Calculated properties

CdMnTe<sub>2</sub> (P-3m1, No. 164) by PET-OMat-S (machine-learned potential) => G<sub>Hill</sub> 10.29 GPa, Young's modulus (Voigt–Reuss–Hill average) 28.78 GPa, elastic modulus C<sub>11</sub> 64.91 GPa, elastic modulus C<sub>12</sub> 38.39 GPa, elastic modulus C<sub>13</sub> 37.83 GPa, elastic modulus C<sub>33</sub> 69.09 GPa
Ge<sub>2</sub>Si<sub>3</sub> (Cm, No. 8), at 2 GPa by GFN1-xTB (tight binding) => average volume per atom 22 Å³ per atom
manganese orthotellurate (R-3, No. 148) by LDA+U (remark: not the ground state) => max. atomic spin moment m<sub>s</sub> 4.501 Bohr magnetons
CsSnClI2 (Pmmm), -1.5% uniaxial strain along [010], other dimensions held by revPBE => average electron effective mass 0.80 mₑ
AgAlTe2 (P-3m1), +1.5% biaxial strain in the (0001) plane by PW91 => average volume per atom 26 Å³ per atom; vs experiment: unstrained AgAlTe2 (I-42d): volume = 29.31 Å³/atom (diffraction)
Al<sub>3</sub>B<sub>5</sub>Si (Amm2, No. 38) by PBE => average volume per atom 10 Å³ per atom
NiIrGe<sub>2</sub> (Pmn2<sub>1</sub>, No. 31) by PBE => lattice constant a 3.629 Å, cell length b 5.388 Å, lattice parameter c 6.146 Å, mass per unit volume 10.95 g/cm^3, mean nearest-neighbor separation 2.430 Å, shortest Ir–X distance (X in the first shell) 2.431 Å
BiPtDy (F-43m, No. 216), -0.75% biaxial strain in the (001) plane by PET-OMat-S (machine-learned potential) => E(ε) − E(0) 1.342 meV/atom, half-trace of the in-plane stress tensor (compression negative) -1.139 GPa
SnPbSr<sub>2</sub>F<sub>8</sub> (P4mm, No. 99) by PBE+D3(BJ) => theoretical lowest direct bandgap 3.416 eV
MoW<sub>4</sub> (R-3m, No. 166) by PBE => average volume per atom 16 Å³ per atom
SnGa<sub>2</sub>Ti<sub>2</sub>Ge (P4mm, No. 99), -3.6% biaxial strain in the (001) plane by MACE-MPA-0 (machine-learned potential) => E(ε) − E(0) 23.53 meV/atom, half-trace of the in-plane stress tensor (compression negative) -6.171 GPa
PdAuAg6 (P4/mmm), -2.4% biaxial strain in the (001) plane by LDA => N(E) within ~0.2 eV of E<sub>F</sub> 0.214 states/eV per atom
Al<sub>5</sub>W (P6<sub>3</sub>22, No. 182) by EAM (force field) => elastic modulus C<sub>44</sub> 16.93 GPa
Sc2BiAlO6 (R3) by PBE => average electron effective mass 0.90 mₑ
Zn<sub>3</sub>MgS<sub>3</sub>Se (R3m, No. 160), +1.5% uniaxial strain along [1-100] by PET-OMAD-S (machine-learned potential) => average volume per atom 21 Å³ per atom
antiperovskite RhFe<sub>3</sub>N by PBEsol => magnetization M 1.7 Bohr magnetons per atom; vs experiment: saturation moment per atom = 1.66 μB (powder, saturation magnetisation)
GeSi<sub>2</sub>O<sub>6</sub> (C222, No. 21), -1% uniaxial strain along [100] by rigid-ion Morse (force field) => E(ε) − E(0) 0.558 meV/atom, uniaxial stress σ (positive in tension) -1.196 GPa
Al<sub>2</sub>CuAg (P-6m2, No. 187) by EAM (force field) (remark: doubtful: it relaxed to a cell whose proportions differ from the given one's by over 8%) => bulk elastic modulus 103 GPa
IrNi (Fd-3m, No. 227) by PBE => theoretical band-gap energy 0.0 eV
SnAu<sub>4</sub>Sb (R3, No. 146), at 2 GPa by PET-MAD-S 1.6 (machine-learned potential) => average volume per atom 20 Å³ per atom
yttrium niobate (P-4m2, No. 115) by PBEsol => mass per unit volume 6.046 g/cm^3, mean nearest-neighbor separation 2.087 Å, lattice constant a 3.554 Å, lattice parameter c 5.346 Å, average distance from the Y site to its 4 nearest neighbors 2.163 Å; vs experiment: YNbO4 (C2/c): density = 5.52 g/cm³
CdPbSeTe (R3m, No. 160), +1.6% uniaxial strain along [0001] by LDA => E(ε) − E(0) 1.040 meV/atom, uniaxial stress σ (positive in tension) 0.781 GPa
CdSnSeTe (Pmn2<sub>1</sub>, No. 31) by HSE06@PBE => theoretical lowest direct bandgap 1.034 eV
AlNa<sub>3</sub>CSe (Ima2, No. 46), +1% biaxial strain in the (001) plane by PBEsol => E(ε) − E(0) 0.568 meV/atom, half-trace of the in-plane stress tensor (compression negative) 0.558 GPa
Ge<sub>5</sub>Si (I-4m2, No. 119) by PBE (remark: doubtful: the gap is so narrow that the bands may be crossed or inverted) => theoretical band-gap energy 0.1 eV
iron (I4/mmm, No. 139), +4.5% shear strain between [100] and [001] by MACE-MPA-0 (machine-learned potential) (remark: doubtful) => E(ε) − E(0) 7.837 meV/atom, shear stress component 5.427 GPa
bismuth(III) telluride, ultrathin sheet, +1% biaxial strain in its plane by LDA => theoretical lowest direct bandgap 1.051 eV
GeSi5C6 (P3m1), on the lattice of SnSi5C6 by GFN1-xTB (tight binding) => average electron effective mass 0.65 mₑ
L11 CuNi by vdW-DF2 => average volume per atom 12 Å³ per atom
ZnCdSe<sub>2</sub> (R3m, No. 160), +4.5% biaxial strain in the (0001) plane, other dimensions held by SevenNet-l3i5 (machine-learned potential) (remark: without LO-TO splitting) => highest Γ-point phonon frequency 178 cm⁻¹
ZrPbO<sub>2</sub>Se (P4/mmm, No. 123), at 3 GPa by PBEsol => orientationally averaged effective hole mass (harmonic average) 0.165 mₑ
lead monoxide, ultrathin sheet by PBE => orientationally averaged effective hole mass (harmonic average) 1.719 mₑ